DFT results

hulsite (Fe<sub>3</sub>O<sub>5</sub>B) by r2SCAN+U -> compression modulus 175 GPa
AgZnCoF₆ (silver zinc cobalt fluoride) [Cc, monoclinic] by r2SCAN+U -> compression modulus 55 GPa
rhombohedral CaB<sub>2</sub>TeO<sub>6</sub> [#148] by r²SCAN -> compression modulus 117 GPa
rhombohedral Bi<sub>2</sub>CaS<sub>4</sub> [#166] by r2SCAN+rVV10 -> compression modulus 39 GPa
orthorhombic RuScB<sub>4</sub> [#65] by r²SCAN -> compression modulus 244 GPa
Cd2OS [I-42d] by r²SCAN -> compression modulus 81 GPa
Zr2Pt2Zn3 [C2/m] by r²SCAN -> compression modulus 148 GPa
tetragonal Ru<sub>4</sub>NiSc<sub>5</sub> [#123] by r²SCAN -> compression modulus 143 GPa
AlB2-type manganese diboride [#191] by r²SCAN -> compression modulus 196 GPa [experiment: bulk modulus = 169.9 GPa (powder, X-ray diffraction in a diamond anvil cell)]
DyRh₂B₂C [I4/mmm, tetragonal] by r²SCAN -> compression modulus 216 GPa
tetragonal Ga<sub>2</sub>Ir<sub>2</sub>NiCoTi<sub>2</sub> [#115] by r²SCAN -> compression modulus 211 GPa
tetragonal Ti<sub>3</sub>CuLa<sub>2</sub>O<sub>10</sub> [#119] by r²SCAN -> compression modulus 147 GPa
monoclinic Ru<sub>2</sub>ZnSr<sub>6</sub>O<sub>12</sub> [#12] by r²SCAN -> compression modulus 124 GPa
tetragonal Bi<sub>3</sub>Ca<sub>5</sub>F [#140] by r2SCAN+rVV10 -> compression modulus 41 GPa
cubic SnGaRhRu [#216] by r²SCAN -> compression modulus 197 GPa
tetragonal Ga<sub>9</sub>Ru<sub>5</sub>Y<sub>2</sub> [#139] by r²SCAN -> compression modulus 152 GPa
tetragonal Al<sub>3</sub>Ir<sub>4</sub>Hf [#123] by r²SCAN -> compression modulus 241 GPa
tetragonal NiMg<sub>2</sub> [#140] by r²SCAN -> compression modulus 68 GPa
triclinic C<sub>10</sub>H<sub>14</sub>N<sub>3</sub>NaO<sub>5</sub>S [#2] by r2SCAN+rVV10 -> compression modulus 22 GPa
monoclinic TaSnO<sub>3</sub> [#5] by r²SCAN -> compression modulus 72 GPa
monoclinic Pt<sub>5</sub>Ni<sub>5</sub>V<sub>2</sub> [#12] by r²SCAN -> compression modulus 223 GPa
tetragonal MnZn<sub>2</sub>AgS<sub>4</sub> [#121] by r²SCAN -> compression modulus 70 GPa
orthorhombic Nb<sub>2</sub>Cs<sub>5</sub>S<sub>4</sub>Br<sub>9</sub> [#71] by r2SCAN+rVV10 -> compression modulus 16 GPa
hexagonal plutonium trihydride [#194] by r²SCAN -> compression modulus 76 GPa